{"formula": "ZnBe3Te4", "sg": "I-42m", "case": "neutral Te vacancy", "xc": "r2SCAN+rVV10", "net magnetic moment of the vacancy supercell relative to the pristine supercell [Bohr magnetons]": 0.00}
{"formula": "K2PbO3", "sg": "Cmc21", "case": "(311) surface", "xc": "r2SCAN+rVV10", "γ_surf [J/m²]": 0.6}
{"formula": "hexagonal Zr6PdPb2", "sg": "No. 189", "xc": "r2SCAN", "formation energy from the elements [eV atom⁻¹]": -0.4}
{"formula": "monoclinic Gd2ZrO5", "sg": "No. 15", "xc": "HSE06", "magnetization M [μB per atom]": 0.0}
{"formula": "tetragonal UTc2Ni", "sg": "No. 139", "xc": "r2SCAN", "crystallographic density D_x [g/cm3]": 13.50, "signed distance to the hull of all other phases (positive above) [meV/atom]": 242, "energy of cohesion [eV atom⁻¹]": 5.59, "N(E_F) [per eV per atom]": 1.28}
{"formula": "cubic Ca3CdSe4", "sg": "No. 215", "xc": "r2SCAN+rVV10", "crystallographic density D_x [g/cm3]": 3.43, "signed distance to the hull of all other phases (positive above) [meV/atom]": 285, "energy of cohesion [eV atom⁻¹]": 4.00}
{"formula": "tetragonal barium bromide chloride", "sg": "No. 129", "xc": "HSE06", "calculated energy gap [eV]": 5.4}
{"formula": "GeNbTe6", "sg": "Pm", "case": "(10-1) surface", "xc": "r2SCAN+D4", "γ_surf [J/m²]": 0.2}
{"formula": "HgCd3S4", "sg": "P-43m", "case": "face: (1 0 0)", "xc": "r2SCAN+rVV10", "minimum surface energy among terminations of the (100) plane [J/m²]": 0.36}
{"formula": "monoclinic K2GeTe4", "sg": "No. 14", "xc": "r2SCAN+rVV10", "magnetization M [μB per atom]": 0.0}
{"formula": "monoclinic Sc5TaN6", "sg": "No. 12", "case": "interstitial P", "xc": "r2SCAN", "remark": "with one N atom pushed out of its site", "binding energy of a single interstitial P atom [eV]": -6.37, "relaxation volume Ω_rel of an interstitial phosphorus atom [Å^3]": 23.5}
{"formula": "triclinic Sr16BiSc7W8O48", "sg": "No. 2", "xc": "r2SCAN+U", "incompressibility [GPa]": 158}
{"formula": "tetragonal Pd3Ag", "sg": "No. 139", "xc": "r2SCAN", "crystallographic density D_x [g/cm3]": 11.47, "signed distance to the hull of all other phases (positive above) [meV/atom]": 14, "energy of cohesion [eV atom⁻¹]": 3.82, "N(E_F) [per eV per atom]": 0.89}
{"formula": "WNi4", "sg": "I4/m", "expt.": "volume 11.67 Å³/atom (diffraction)", "xc": "r2SCAN", "atomic volume [Å³ per atom]": 11}
{"formula": "cubic Ti6Al2O", "sg": "No. 225", "xc": "the study of doping limits (r2SCAN, against HSE06's band edges)", "n-type dopability limit below the conduction-band minimum (CBM) [eV]": -0.67, "p-type pinning level E_pin − E_VBM [eV]": -0.16}
{"formula": "orthorhombic Mg2(PO4)Cl", "sg": "No. 33", "xc": "r2SCAN+U, scaled to measurement", "Mn²⁺ emission energy (r2SCAN+U) [eV]": 2.03}
{"formula": "alpha-Ga4GeO8", "sg": "No. 12", "xc": "r2SCAN+rVV10, averaged at 300 K", "average effective mass of holes [m0]": 5.30}
{"formula": "antifluorite Rb2S", "sg": "Fm-3m", "xc": "evGW0 from r2SCAN", "minimum direct band gap (evGW0) [eV]": 4.54}
{"formula": "orthorhombic magnesium tin nitride", "xc": "r2SCAN+rVV10", "shear modulus [GPa]": 66, "elastic modulus (E) [GPa]": 170}
{"formula": "orthorhombic La2TaN3", "sg": "No. 71", "xc": "r2SCAN", "atomic volume [Å³ per atom]": 16}
{"formula": "triclinic Zn4Cr3P8O28Te", "sg": "No. 1", "xc": "r2SCAN+U", "atomic volume [Å³ per atom]": 12}
{"formula": "monoclinic Ba7RhTa16O48", "sg": "No. 12", "xc": "r2SCANh", "crystallographic density D_x [g/cm3]": 7.20}
{"formula": "monoclinic hafnium oxide", "sg": "No. 14", "case": "interstitial Ag", "xc": "the study of a defect (r2SCAN, against HSE06's band edges)", "E_form (mid-gap Fermi level, growth conditions favoring the defect) [eV]": 4.51, "ΔE_f of the interstitial (E_F at mid-gap, μ of the pure element) [eV]": 4.51}
{"formula": "(105) tetragonal Co2Be surface", "sg": "No. 139", "xc": "r2SCAN", "work function Φ [eV]": 4.7}
{"formula": "Sc17TiB36", "sg": "R-3m", "xc": "r2SCAN", "incompressibility [GPa]": 199}
{"formula": "monoclinic TlSmW2O8", "sg": "No. 12", "xc": "HSE06", "remark": "4f levels left out", "calculated minimum direct band gap [eV]": 3.80}
{"formula": "Sc6Sn2O", "sg": "P-3m1", "xc": "a calculation of the electrons' pair interaction (RPA screening on LDA's bands, with Morel-Anderson retardation)", "effective Coulomb repulsion μ* at a phonon energy scale of 25 meV": 0.15}
{"formula": "orthorhombic Hg3Te2Se", "sg": "No. 44", "xc": "r2SCAN+rVV10", "crystallographic density D_x [g/cm3]": 7.91, "signed distance to the hull of all other phases (positive above) [meV/atom]": 14, "energy of cohesion [eV atom⁻¹]": 1.83, "N(E_F) [per eV per atom]": 0.01}
{"formula": "rhombohedral aluminum monoxycarbide", "sg": "No. 166", "case": "Mg substitutional on Al", "xc": "the study of a defect (r2SCAN, against HSE06's band edges)", "E_form (mid-gap Fermi level, growth conditions favoring the defect) [eV]": -1.45, "ΔH_f of the defect at E_F = E_VBM + E_g/2 on its energetically preferred site, in its most favorable growth limit [eV]": -1.45}
{"formula": "orthorhombic TiV6W5", "sg": "No. 71", "case": "compare: elements", "xc": "RPBE", "GGA-RPBE energy gap [eV]": 0.00}
{"formula": "rhombohedral BiAl(BO3)2", "sg": "No. 148", "xc": "DD-r2SCANH with spin-orbit coupling", "calculated energy gap [eV]": 5.5}
{"formula": "monoclinic MnSbS3", "sg": "No. 12", "xc": "HSE06", "calculated energy gap [eV]": 0.8}